Calculated properties

Within MS2, NbMoSeTe3 [P3m1] (remark: doubtful: a missing or small moment may come from starting with too little spin, or none) is found to have a net spin moment of 0.00 μB per atom.
Within r2SCAN, GdGaO3 [R-3c] is found to have a net spin moment of 1.40 μB per atom.
Within r2SCAN, Cu8Co [I4/mmm] is found to have a net spin moment of 0.20 μB per atom.
LuCo2 [I41/amd] was studied in PBEsol (remark: doubtful), where its net spin moment equals 0.60 μB per atom.
Within PBEsol, SbFeO3 [Pm] (remark: not the ground state) is found to have a net spin moment of 0.99 μB per atom.
NbRhCo4 [F-43m] was studied in LDA, where its net spin moment equals 0.92 μB per atom.
LiCrO2 [Cmcm] was studied in PBEsol, where its net spin moment equals 0.00 μB per atom.
LaCoNiAs2 [F222] was studied in TM, where its net spin moment equals 0.23 μB per atom.
ScRuCo2C [P4/mmm] (+2% biaxial strain in the (001) plane, other dimensions held) was studied in optB88-vdW, where its net spin moment equals 0.20 μB per atom.
Within optB88-vdW, IrPd5As [P4/mmm] is found to have a net spin moment of 0.19 μB per atom.
Within PBEsol+U, LaRuBiO6 [P312] is found to have a net spin moment of 0.22 μB per atom.
InMnVBr6 [P312] was studied in PBEsol, where its net spin moment equals 0.78 μB per atom.
Within PBEsol, Fe6Co3SiGe2 [C2/m] (remark: doubtful: it relaxed to a cell whose proportions differ from the given one's by over 8%) is found to have a net spin moment of 1.25 μB per atom.
As measured, unstrained MnCo2Sn (Fm-3m) has a saturation moment per atom of 1.27 μB (saturation magnetisation). Within PBEsol, Heusler MnCo2Sn (+3% biaxial strain in the (001) plane) is found to have a net spin moment of 1.26 μB per atom.
Within LDA, CoAu3 [R-3m] is found to have a net spin moment of 0.43 μB per atom.
NaGdSe2 [R-3m] was studied in WC, where its net spin moment equals 1.75 μB per atom.